First-principles data

crystal  symmetry  case  theory  remark  result  experiment
ordered Si<sub>0.5</sub>Ge<sub>0.5</sub>  P6<sub>3</sub>/mmc  -  DFT (PBE)  -  density of states within about 0.2 eV of the Fermi energy 0.362 states/eV per atom; mean Fermi velocity ⟨v<sub>F</sub>⟩ 11.19 10⁵ m/s  -
GeSi<sub>5</sub>  Cm  +2.4% (001) biaxial strain  Tersoff (force field)  -  mean atomic volume 23 Å3/atom  -
Pt<sub>2</sub>Mn<sub>3</sub>Re<sub>3</sub>  Amm2  -  DFT (PBE)  doubtful  density of states within about 0.2 eV of the Fermi energy 0.459 states/eV per atom  -
TaMo2WAs6  Cm  -  PET-MAD-S 1.6 (machine-learned potential)  -  E<sub>f</sub> -0.3 eV per atom  -
CsRbCo2F8  P4/nmm  -  PBE+U  -  E<sub>f</sub> -2.6 eV per atom  -
MnNbI6  P-31m  -  rev-vdW-DF2  -  net magnetic moment μ 0.5 Bohr magnetons per atom  -
rock-salt PbSe  Fm-3m  -  GW (G0W0@PBE)  -  theoretical lowest direct bandgap 0.584 eV  smallest direct gap 0.29 eV (rocksalt, 300 K)
TiSiC<sub>2</sub>  P3m1  +2% (0001) biaxial strain, out-of-plane dimension fixed  DFT (LDA)  -  minimum optical phonon frequency ω<sub>min</sub> at the Γ point (imaginary modes negative) 73.07 cm⁻¹  -
VWTaTiC<sub>2</sub>  Pm  uniaxial [100] strain of +2.25%  rSCAN  -  density of states within about 0.4 eV of the Fermi energy 0.428 states/eV per atom  -
FeCoNi  P3m1  +1.5% uniaxial strain along [0001]  DFT (PBE)  -  density of states within about 0.2 eV of the Fermi energy 1.169 states/eV per atom; mean Fermi velocity ⟨v<sub>F</sub>⟩ 2.556 10⁵ m/s; spin polarisation of the electronic states near the Fermi level -69.85 %; highest spin moment of any atom 2.495 μB  -
NbAl<sub>2</sub>SrO<sub>6</sub>  R32  -  DFT (PBE)  -  density of states within about 0.2 eV of the Fermi energy 0.502 states/eV per atom  -
hexagonal SmNi2Si3 (samarium nickel silicide)  P6/mmm, #191  -  DFT (PBEsol)  -  E<sub>f</sub> -0.7 eV per atom  -
GaAl<sub>2</sub>NP<sub>2</sub>  P3m1  -  DFT (r2SCAN)  -  mean atomic volume 17 Å3/atom  -
Nb<sub>3</sub>VP<sub>4</sub>  Pmm2  -  DFT (PBE)  -  mean atomic volume 15 Å3/atom  -
Nb<sub>3</sub>TaC<sub>2</sub>N<sub>2</sub>  R-3m  -1.6% (0001) biaxial strain  DFT (PBE)  -  strain perpendicular to the (0001) plane 1.483 %  -
TiO<sub>2</sub>  Pnma  [100]–[001] shear strain: +0.75%  DFT (r2SCAN)  -  theoretical lowest direct bandgap 3.790 eV  unstrained TiO2 (anatase, I41/amd): smallest direct gap 3.98 eV (experiment quoted from earlier work)